First-principles data

Nb3SeI4Cl3 in P3m1 was studied in r2SCAN, where its r2SCAN band gap before spin-orbit correction equals 0.96 eV.
Within r2SCAN, C20H16N2O2 in P-1 is found to have a r2SCAN band gap before spin-orbit correction of 2.30 eV.
AuBaLaSSe$_2$ in Cmcm was studied in r2SCAN, where its r2SCAN band gap before spin-orbit correction equals 1.73 eV.
Measurements on GaO6SbSr2 (B-site ordered tetragonal double perovskite, I4/m) find a band gap of 3.83 eV (powder, 300 K, diffuse reflectance). Within r2SCAN, GaO$_6$SbSr$_2$ in P2$_1$/c is found to have a r2SCAN band gap before spin-orbit correction of 2.27 eV.